AuCu3-type YTl₃ by r²SCAN => K0 54 GPa
monoclinic AlBP₂ (#6), uniaxial strain ∥ [001]: -1% by GGA-PBE => longest center-to-vertex distance in the B coordination polyhedron 2.213 Å, average transverse strain 0.200 %
body-centered tetragonal tin (#139), uniaxial strain ∥ [100]: -1.2% by r²SCAN => N(E) within ~0.2 eV of EF 0.524 states/eV per atom, mean Fermi speed 15.59 10⁵ m/s, strain-induced change in total energy 0.170 meV per atom, uniaxial stress (tension positive) -0.347 GPa
SnC7 (P-43m) by PET-OMAD-S (machine-learned potential) => lowest zone-center optical phonon frequency (negative if imaginary) 311.3 1/cm
orthorhombic YScInN₃ (#47) by PET-MAD-S 1.6+D3(BJ) (machine-learned potential) (remark: without LO-TO splitting) => maximum zone-center phonon frequency (no LO-TO splitting) 640 1/cm
rhombohedral ordered Mg₀.₅Zn₀.₅O (#166) by PBE0@PBE => theoretical lowest direct bandgap 5.250 eV [lab value: Mg0.5Zn0.5O (alloy, P63mc): band gap 4.5 eV (film)]
monoclinic MgMnSeTe (#6), uniaxial strain ∥ [001]: +1% by GGA-PBEsol => magnetic moment 0.0 μB per atom
monoclinic PtCo₃Ti₂Si₂ (#6) by GGA-PBEsol => N(E) within ~0.2 eV of EF 0.787 states/eV per atom